- IrRu3Pt2Ni2Si8 in Cm: r²SCAN mean atomic volume 13.1 Å³ per atom
- triclinic zirconium palladium sulfide Zr2PdS6 in P-1: PET-MAD-S 1.6 (machine-learned potential) (remark: doubtful: it relaxed to a cell whose proportions differ from the given one's by over 8%) mean atomic volume 22.4 Å³ per atom
- monoclinic P3SbSi2Zn2 in C2: HSE06 mean atomic volume 21.0 Å³ per atom
- tetragonal rubidium lithium zinc selenide RbLiZnSe2 in I-4m2: PBEsol mean atomic volume 23.6 Å³ per atom
- Ta4MoCr in P4/mmm: PBEsol mean atomic volume 16.1 Å³ per atom
- KNbO3 in Pm-3m: SCAN+rVV10 mean atomic volume 12.7 Å³ per atom; vs measured: KNbO3 (P4mm): volume 12.98 Å³/atom (diffraction)
- rhombohedral samarium thallium sulfide SmTlS2 in R-3m: PBEsol mean atomic volume 26.0 Å³ per atom
- trigonal hafnium titanium arsenide Hf3TiAs4 in P3m1: PET-OMat-S (machine-learned potential) mean atomic volume 19.4 Å³ per atom